| crystal | space group | system | functional | computed direct gap Eg,dir [eV] | observed |
|---|---|---|---|---|---|
| ferroelectric LiNbO3 | R3c | (11-20)-oriented surface, 7.7 Å film | HSE06@PBE | 4.587 | bulk LiNbO3 (R3c): smallest direct gap 3.8 eV (single crystal, optical absorption) |
| Ba2SnO4 | - | (001) slab, about 13 Å thick | TPSS | 2.704 | - |
| monoclinic YSc4N5 | C2/m | (100)-oriented surface, 18.8 Å film | PBE | 0.365 | - |
| Al3NPAs | P3m1 | (11-20) surface, 7.3 Å film | PBEsol | 1.252 | - |
| t-ZrO2 | - | (100)-oriented surface, 3.6 Å film | HSE06@PBE | 5.485 | ZrO2 (tetragonal, P42/nmc): smallest direct gap 5.87 eV (film, nanostructure, 5 nm layers in Al2O3 nanolaminate, Al2O3 absorption subtracted, optical transmission and reflection) |
| tetragonal CdZn2S3 | I-4m2 | (100)-oriented surface, 7.9 Å film | PBE | 1.970 | - |
| orthorhombic SiO2 | Pna21 | (010)-oriented surface, 10.6 Å film | PBEsol | 3.792 | bulk SiO2 (P42/mnm): optical gap 8.75 eV (single crystal, 290 K, optical absorption threshold) |
| B1 CsBr | - | (001)-oriented surface, 3.6 Å film | HSE06 | 5.086 | bulk CsBr (Pm-3m): band gap 7.3 eV |